With HSE06, we obtain for orthorhombic CrAsO4 (Cmcm) a computed E_g of 3.96 eV.
With r2SCAN, we obtain for triclinic V7TiAg7EuO8F32 (P1) a computed E_g of 0.00 eV.
With evGW0, we obtain for tetragonal ZnH4As2O8 (I-42d) a computed E_g of 7.71 eV.
With r2SCANh, we obtain for Cu16ZnGa6ZrB8S32 (P-4) a computed E_g of 1.57 eV.
Calculations on monoclinic TaMoO4 (tantalum molybdenum oxide) (P2/c) with HSE06 yield a computed E_g of 2.49 eV.
Calculations on trigonal AlCa2PCl4 (P-3m1) with HSE06 yield a computed E_g of 2.57 eV.
Calculations on orthorhombic As2O3 (Pna2_1) with HSE06 yield a computed E_g of 5.31 eV. Measurements on As2O3 (monoclinic, P21/c) find a band gap of 4.0 eV.
With HSE06, we obtain for trigonal WSeS (P321) a computed E_g of 1.67 eV. When WSeS (P3m1) is measured, the optical gap is 1.89 eV (film, 1 layer, 4 K, reflectance contrast and photoluminescence).
Calculations on monoclinic Zr4O6(OH)4·H2O (Cc) with DD-r2SCANH with spin-orbit coupling yield a computed E_g of 6.62 eV.
Calculations on rhombohedral AgScC2O6 (R-3) with G0W0 with spin-orbit coupling yield a computed E_g of 5.81 eV.
Calculations on orthorhombic CoTaTe2 (cobalt tantalum telluride) (Pmna) with r2SCAN+rVV10 yield a computed E_g of 0.00 eV.
With HSE06, we obtain for cubic ZnIr2S4 (zinc iridium sulfide) (Fd-3m) a computed E_g of 2.13 eV.
With r2SCAN+rVV10, we obtain for trigonal AgScTe2 (silver scandium telluride) (P-3m1) a computed E_g of 0.41 eV.
With HSE06, we obtain for orthorhombic Pb3MgSe4 (lead magnesium selenide) (Cmmm) a computed E_g of 0.67 eV.
With HSE06, we obtain for SrPbPt2O6 (P21/m) a computed E_g of 2.88 eV.
Calculations on trigonal Cu2Te (copper telluride) (P-3m1) with LDA yield a computed E_g of 0.00 eV. Measurements on Cu2Te (phase not stated) find an optical gap of 1.04 eV (approximate value, optical).